As measured, Bi2WO6 (Pca21) has a = 5.441, b = 16.44, c = 5.47 Å (298 K, powder XRD, on the paper's own axes). Within HSEsol, Bi2WO6 in Pca21 is found to have a cell length a of 5.416 Å, a lattice parameter b of 16.453 Å and a c-axis length of 5.440 Å.
Within B3LYP, ThBa₃Se₇ in Imm2 is found to have a cell length a of 5.942 Å, a lattice parameter b of 12.778 Å and a c-axis length of 9.781 Å.
Measurements on Nb2CaO6 (Pbcn) find a = 14.926, b = 5.752, c = 5.204 Å (diffraction, on the paper's own axes). fersmite (Nb₂CaO₆) was studied in HSE, where its cell length a equals 14.985 Å, its lattice parameter b equals 5.830 Å and its c-axis length equals 5.199 Å.
When SrBi2O6 (P-31m) is measured, a = 5.541, c = 5.34 Å (diffraction). Within revPBE+D3, SrBi2O6 in P-31m is found to have a cell length a of 5.621 Å and a c-axis length of 5.328 Å.
When ZnSiAs2 (I-42d) is measured, a = 5.606, c = 10.886 Å (chalcopyrite, 298 K). Within HSE, chalcopyrite ZnSiAs₂ is found to have a cell length a of 5.632 Å and a c-axis length of 10.927 Å.
PdK₂Se₁₀ in Pbam was studied in r2SCANh, where its cell length a equals 8.496 Å, its lattice parameter b equals 16.749 Å and its c-axis length equals 11.128 Å.
Experiment gives In6S7 (P21/m) a = 9.088 Å (on the paper's own axes). In₆S₇ in P2₁/m was studied in revTPSS, where its cell length a equals 9.107 Å, its lattice parameter b equals 3.894 Å, its c-axis length equals 17.202 Å and its angle between the a and c axes equals 101.69 degrees.
Measurements on ZnTm (Pm-3m) find a = 3.514 Å (diffraction). Within HSE06+D3, B2 ZnTm is found to have a cell length a of 3.456 Å.